Computed values

(11-20) GaAl2As2P surface [P3m1, no. 156], 7.9 Å film | PBEsol+D3(BJ) | ionization energy 5.37 eV
(11-20) MgZn3S2Se2 surface [P3m1, no. 156], 9.8 Å film | HSE06@PBE | ionization energy 6.53 eV
L12 HfAl3 [Pm-3m], (111) surface, 16.4 Å film | DFT (PBE) | vacuum work function 4.35 eV
tantalum diphosphide [I4/mmm, no. 139], neutral P monovacancy, 27-atom cell, P-rich | DFT (PBE) | formation energy E_f -0.55 eV
InAl2NP2 [P3m1, no. 156] | PBEsol+D3(BJ) | calculated electronic band gap 0.00 eV
YSc5N6 [P2/m, no. 10] | mBJ | directionally averaged hole effective mass (harmonic mean) 0.383 m₀
ZrTa2C3 [P-3m1, no. 164], Ta-site Sc, 1 in 8 | DFT (PBEsol) | a-axis length 3.195 Å | lattice parameter c 7.844 Å | mean dopant-site bond length (CN = 6) 2.272 Å | atomic volume change ΔΩ/Ω_0 0.621 %
(0 1 0) ZrTiN2O surface [Cc, no. 9], 5.4 Å film | DFT (PBE) | calculated min. direct gap 1.912 eV
calcium diazenide, (100)-oriented film, about 9 Å thick, with Mg for the outermost Ca | DFT (LDA) | vacuum work function 3.07 eV
1T-PtSe2 [P-3m1] | DFT (PBEsol) | density of electronic states g(E) within roughly 0.2 eV on either side of the Fermi level 0.249 states/eV per atom | Fermi velocity averaged over the Fermi surface 4.865 10⁵ m/s
Pt2GeSi [Pm, no. 6], neutral Si self-interstitial, 32-atom cell, from the pure elements | PET-OMat-S (machine-learned potential) | formation energy E_f 2.83 eV
Mg4SO3 [Pm-3m, no. 221] | PET-OMat-S (machine-learned potential) (remark: doubtful: the cell and its end members may not have kept one structure) | mixing energy relative to MgO and MgS in the Fm-3m structure 313.8 meV per atom
reidite (zirconium silicate), (0 0 1) facet, 10.6 Å film | DFT (PBE) | electron affinity 3.41 eV
BeCdHgSe3 [P3m1], Li substituting for Be, 1 in 4 | DFT (r2SCAN) | calculated maximum gap around the Fermi energy 0.734 eV | calculated E_LUMO − E_HOMO 0.000 eV
Ag [Fm-3m], (001) surface, 12.4 Å film | DFT (LDA) (remark: doubtful: it includes the strain energy of another functional's geometry) | E_surf 1.22 J m⁻² [experiment: Ag (Fm-3m): mean surface energy 1.14 J/m² (crystal-vapour)]
zinc silicate-II, neutral Zn monovacancy, 28-atom cell, from the pure elements | DFT (LDA) (remark: doubtful: it includes the strain energy of another functional's geometry) | formation energy E_f 6.86 eV
WMoS2Se2 [Cm, no. 8], two-dimensional structure, 2 layers | HSE06@PBE (remark: doubtful) | ionization energy 4.91 eV
Cd2Zn2S3Se [P3m1, no. 156] | HSE06@PBE | calculated maximum gap around the Fermi energy 2.181 eV | calculated E_LUMO − E_HOMO 2.181 eV
(1 0 0) In3PAs2 surface [C2, no. 5], 12.6 Å film | DFT (LDA) | electron affinity 4.45 eV
Li3NbS4 [P-43m], Ga substituting for Li, 4.17% Ga | HSE06@PBE (remark: doubtful) | calculated maximum gap around the Fermi energy 2.107 eV
(0 1 0) HfMoAs4 surface [Cm, no. 8], 10.1 Å film | DFT (r2SCAN) (remark: doubtful: it includes the strain energy of another functional's geometry) | E_surf 1.54 J m⁻²
(10-10) 6H-zinc sulfide surface [P63mc, no. 186], 7.7 Å film | HSE06@PBE | electron affinity 3.77 eV [experiment: ZnS (zincblende, F-43m): electron affinity 3.9 eV]
InSe [R3m], sheet, 3 layers | r2SCAN+D3(BJ) | electron affinity 4.52 eV [experiment: InSe (layered, R3m): electron affinity 4.45 eV (few layers)]
Zn3CdS2Se2 [Fmm2, no. 42] | PBE+D3(BJ)+U (remark: doubtful: it includes the strain energy of another functional's geometry) | mixing energy relative to Cd2SSe and Zn2SSe in the P-4m2 structure 9.329 meV per atom
Nb3MoS8 [Cm, no. 8], two-dimensional structure, 2 layers | PBE+D3(BJ) | energy of cleavage 0.59 J m⁻²
Ca2NCl [R-3m], (11-20) surface, 10.9 Å film | DFT (PBEsol) | calculated min. direct gap 1.420 eV
ScZnAlO4 [Imma, no. 74] | DFT (PBEsol) | directionally averaged hole effective mass (harmonic mean) 0.927 m₀
rhombohedral germanium selenide | rev-vdW-DF2 | a-axis length 3.951 Å | lattice parameter c 10.21 Å | crystal density 5.473 g/cm3 | ⟨d_NN⟩ 2.664 Å | average interlayer spacing 3.402 Å [experiment: c = 10.01 Å (powder XRD); GeSe (orthorhombic, Pnma): density 5.6 g/cm³ (298 K)]
(1 1 0) zinc blende aluminum nitride surface, 9.3 Å film | SCAN | electron affinity 2.89 eV [experiment: AlN (P63mc): electron affinity 1.9 eV]
MgCo6Si2Ge4 [P-6m2, no. 187] | PET-OMat-S (machine-learned potential) (remark: doubtful: the cell and its end members may not have kept one structure) | mixing energy relative to MgCo6Ge6 and MgCo6Si6 in the P6/mmm structure -0.416 meV per atom
PtPdZn2 [Cmcm, no. 63] | DFT (PBEsol) | a-axis length 6.765 Å | b 8.097 Å | lattice parameter c 4.038 Å | crystal density 12.98 g/cm3 | ⟨d_NN⟩ 2.629 Å | shortest interatomic contact 2.629 Å
WMoN2 [Imm2], (100) surface, 4.3 Å film | SevenNet-l3i5 (machine-learned potential) | E_surf 1.64 J m⁻²